Computed values

Compound; Symmetry; Theory; Remark; Computed E_gap [eV]; expt.
Na6Sn2Se7; C2/c; r2SCAN+rVV10; -; 1.94; -
Ba2Sr2Ca3; P-1; r2SCAN; -; 0.00; -
UNb2O7; Cmcm; HSE06; -; 1.41; -
InAl4Sb5; Imm2; GW (G₀W₀@r2SCAN); -; 1.83; -
C14H11Br2N3O2; P-1; HSE06; -; 3.52; -
Gd6C3Cl5; C2/m; HSE06; -; 0.00; -
Rb2PbPuBr8; P2/m; r2SCAN+rVV10; -; 0.46; -
bismuth triselenide (Bi2Se3); P21/m; HSE06; -; 1.14; Bi2Se3 (tetradymite type, R-3m): band gap = 0.28 eV
BaEuSiS4; P21/m; HSE06; -; 2.27; -
Li3Tb2HoSe6; C2/m; HSE06; 4f levels left out; 2.33; -
Rb2ThO3; C2/m; HSE06; -; 4.83; -
Cu5Au7Sn; Imm2; HSE06; -; 0.00; -
SrNbO3; P4/mbm; HSE06; -; 0.00; -
Y7Te2; Pnma; r2SCAN+rVV10; -; 0.00; -
Bi3AsTe3; P21/m; HSE06; -; 0.38; -
BaHgGa2Cl8; R-3; HSE06; -; 3.41; -
KNa2TiF6; P1; HSE06; -; 3.40; -
Sr2NiPt4Sn3; P-4m2; HSE06; -; 0.00; -
Na3NpV2Se6; C2/m; HSE06; -; 0.08; -
K2ZrAs2; Ibam; HSE06; -; 1.23; -
Ta2RuPt; C2/m; r2SCAN; -; 0.00; -
BaNb2O6; Pbam; HSE06; -; 4.08; BaNb2O6 (C2221): band gap = 3.77 eV (powder, diffuse reflectance)
La4IrNSe2; P2/m; r2SCAN+rVV10; -; 0.00; -
zirconium oxide (ZrO2); Pbca; HSE06; -; 5.44; ZrO2 (phase not stated): band gap = 5.8 eV